With r2SCAN+rVV10, we obtain for Mg4MnTe4S (space group I-4) a shear modulus of elasticity of 14.1 GPa, an E of 38.1 GPa, a Poisson's ratio of 0.35, a crystal density of 3.79 g/cm3, an incompressibility K of 43.2 GPa and an A^U of 1.0.

With r²SCAN, we obtain for BaAg12 (space group No. 139) a mean atomic volume of 19.9 Å³/atom.

Calculations on Na2GeSe3 (space group No. 14) with HSE06 yield a calculated bandgap of 2.68 eV. When it is measured, the band gap is 2.6 eV (absorption edge in optical transmission).

Calculations on Cd4PoSe3 (space group No. 25) with r2SCAN + SOC yield a r2SCAN gap with SOC of 0.00 eV.